DFT results

At the PBE0 level, In2SiO5 (space group C2/c) (remark: without LO-TO splitting) shows an ω_max(Γ) of 1021 cm-1.
According to r2SCANh, chalcopyrite CuBSe2 (remark: without LO-TO splitting) has an ω_max(Γ) of 596 cm-1.
According to r2SCAN, BiMg2O2(PO4) (space group Cmcm) (remark: without LO-TO splitting) has an ω_max(Γ) of 1140 cm-1.
At the r2SCANh level, Ba2SrTeO6 (space group R-3) (remark: without LO-TO splitting) shows an ω_max(Γ) of 745 cm-1.
According to HSE06, trigonal kalsilite (KAlSiO4) (remark: without LO-TO splitting) has an ω_max(Γ) of 1119 cm-1.
According to r2SCAN+U, ZrWO4 (space group I41/amd, No. 141) (remark: without LO-TO splitting) has an ω_max(Γ) of 688 cm-1.
According to r2SCAN+U, Fe4Ti2O9 (space group Cc, No. 9) (remark: without LO-TO splitting) has an ω_max(Γ) of 732 cm-1.
At the r2SCAN level, AgAl3As2Te2 (space group Cm, No. 8) (remark: without LO-TO splitting) shows an ω_max(Γ) of 376 cm-1.
According to r2SCANh, Ca2TiO4 (space group P4122, No. 91) (remark: without LO-TO splitting) has an ω_max(Γ) of 692 cm-1.
At the r2SCANh level, BGGSe (space group P1, No. 1) (remark: without LO-TO splitting) shows an ω_max(Γ) of 297 cm-1.
At the r2SCAN+rVV10 level, LuMoO4 (space group P-1, No. 2) (remark: without LO-TO splitting) shows an ω_max(Γ) of 835 cm-1.
According to HSEsol, Tl2SeBr4Cl2 (space group I4/mmm, No. 139) (remark: without LO-TO splitting) has an ω_max(Γ) of 278 cm-1.
At the r2SCAN level, La4Ti3O12 (space group R-3, No. 148) (remark: without LO-TO splitting) shows an ω_max(Γ) of 755 cm-1.
According to HSE06, beta-silver aluminate (remark: without LO-TO splitting) has an ω_max(Γ) of 866 cm-1. In experiments on AgAlO2 (3-layer polytype, R-3m), the highest zone-centre phonon is 711 cm⁻¹ (powder, Raman).
At the r2SCAN level, MgTiN2 (space group R-3m, No. 166) (remark: without LO-TO splitting) shows an ω_max(Γ) of 697 cm-1.
According to r2SCAN+rVV10, NaLi2ErI6 (space group C2, No. 5) (remark: without LO-TO splitting) has an ω_max(Γ) of 230 cm-1.
At the r2SCAN0 level, barium zincate (space group P3121, No. 152) (remark: without LO-TO splitting) shows an ω_max(Γ) of 656 cm-1.
According to HSE06, Na2Sb4O11 (space group R-3c) (remark: without LO-TO splitting) has an ω_max(Γ) of 849 cm-1.
At the r2SCAN0 level, Ca2Hf3O8 (space group C2/m, No. 12) (remark: without LO-TO splitting) shows an ω_max(Γ) of 681 cm-1.
According to r2SCAN, Y2ZrO5 (space group C2/c, No. 15) (remark: without LO-TO splitting) has an ω_max(Γ) of 736 cm-1.
According to r2SCANh, Ta3O7F (space group Cmmm) (remark: without LO-TO splitting) has an ω_max(Γ) of 1007 cm-1.
According to HSE06, KSnIO6 (space group P312, No. 149) (remark: without LO-TO splitting) has an ω_max(Γ) of 716 cm-1.
According to r2SCAN+rVV10, Ag2BeSnS4 (space group I-42m) (remark: without LO-TO splitting) has an ω_max(Γ) of 553 cm-1.
At the r2SCANh level, Ga2Al4O9 (space group P-3c1) (remark: without LO-TO splitting) shows an ω_max(Γ) of 832 cm-1.
According to r2SCANh, 8H-zinc sulfide (remark: without LO-TO splitting) has an ω_max(Γ) of 347 cm-1. Experiment gives ZnS (F-43m) a highest zone-centre phonon of 278 cm⁻¹ (at 16 K, by Raman scattering).
According to r2SCANh, Ba3Sc2WO9 (space group P-3m1, No. 164) (remark: without LO-TO splitting) has an ω_max(Γ) of 832 cm-1.
At the r2SCANh level, cubic spinel zinc indate (remark: without LO-TO splitting) shows an ω_max(Γ) of 612 cm-1.
At the r2SCANh level, delafossite LuAgO2 (remark: without LO-TO splitting) shows an ω_max(Γ) of 630 cm-1.
At the r2SCANh level, Hf7TiO16 (space group P1, No. 1) (remark: without LO-TO splitting) shows an ω_max(Γ) of 762 cm-1.
At the HSE06 level, lithium triniobate (space group P21/c, No. 14) (remark: without LO-TO splitting) shows an ω_max(Γ) of 929 cm-1.
At the r2SCAN+U level, Mg3FeO4 (space group Pm-3m, No. 221) (remark: without LO-TO splitting) shows an ω_max(Γ) of 544 cm-1.
At the r2SCANh level, KBOC (space group R3m, No. 160) (remark: without LO-TO splitting) shows an ω_max(Γ) of 1452 cm-1.